Ti₃Mo₅ (No. 65)
functional: EAM (force field)
atomic volume: 16.2 Å^3/atom

Fe2CoNiGe8 (Immm), +1.6% biaxial strain in the (010) plane
functional: SevenNet-0 (machine-learned potential)
atomic volume: 17.5 Å^3/atom

AgAuTl2Te8 (P-1)
functional: PET-MAD-S 1.6 (machine-learned potential)
atomic volume: 31.7 Å^3/atom

hexagonal SrNiO₃ (No. 194), +2.4% biaxial strain in the (11-20) plane
functional: PBEsol
atomic volume: 12.1 Å^3/atom

cubic BaTiO₃ (No. 221)
functional: PBEsol
atomic volume: 12.5 Å^3/atom
measured: volume = 12.89 Å³/atom (diffraction)

Mg₂CdHg₂Te₅ (No. 5)
functional: r2SCAN
atomic volume: 34.7 Å^3/atom

NiTe2 (R-3m)
functional: r2SCAN+rVV10
atomic volume: 25.2 Å^3/atom
measured: NiTe2 (P-3m1): volume = 22.94 Å³/atom (diffraction)

ZrSeTe (I212121), +1% uniaxial strain along [010]
functional: PBEsol
atomic volume: 34.3 Å^3/atom

ZrTi3O8 (Pm), +1.2% uniaxial strain along [010]
functional: SG4
atomic volume: 12.2 Å^3/atom

HfNb₂MoC₄ (No. 12)
functional: PBEsol
atomic volume: 11.0 Å^3/atom

K₂SeCl₂Br₄ (No. 87)
functional: r2SCAN0
atomic volume: 30.1 Å^3/atom

ZrAu₃ (No. 59)
functional: HSE06
atomic volume: 18.2 Å^3/atom

LuInS₃ (No. 36)
functional: r2SCAN+D3(BJ)
atomic volume: 24.8 Å^3/atom

Sc₈Fe₃RuPd₄ (No. 139), +1% uniaxial strain along [001]
functional: PET-OMat-S (machine-learned potential)
atomic volume: 16.8 Å^3/atom

Li₂Al₂SeS₃ (No. 1), P1 order with 58% unlike pairs
functional: r2SCAN
atomic volume: 20.3 Å^3/atom

ZnCuAl₄O₈ (No. 216), at 2 GPa
functional: r2SCAN
atomic volume: 9.3 Å^3/atom